Computed values

orthorhombic LaO4Ta by DFT-PBE -> lattice parameter a 3.972 Å, lattice parameter b 14.99 Å, c 5.665 Å, crystal density 7.557 g/cm^3, mean nearest-neighbor separation 2.040 Å, d_min(O–first shell) 1.926 Å [observed: a = 3.948, b = 14.688, c = 5.679 Å (diffraction, on the paper's own axes)]
Ru7Si4 [P-6m2, hexagonal] by DFT-PBE -> ΔEf -0.20 eV per atom
wurtzite BP [P6_3mc, hexagonal] by DFT-PBE -> total (electronic + ionic) dielectric constant 9.2 [observed: BP (zincblende, F-43m): static permittivity 11 (300 K)]
FeO6PbZr2 [P4/mmm, tetragonal] by DFT (LDA) -> near-Fermi-level density of states (DOS, window half-width ≈ 0.2 eV) 0.521 states/eV per atom, spin polarisation in the vicinity of the Fermi level -100 %, max. atomic spin moment ms 3.538 μ_B
BGa3In4N8 [Pm, monoclinic] by DFT-PBEsol -> computed smallest direct gap 0.323 eV
Ce3Tl [Pm-3m], +3% biaxial strain in the (001) plane by DFT-PBEsol -> magnetic moment 0.62 μB per atom
N8Si5Ti [R-3m, rhombohedral] by DFT-PBE (remark: doubtful) -> ΔEf -0.85 eV per atom
IrAg [R-3m] by DFT-PBE -> computed energy band gap 0.00 eV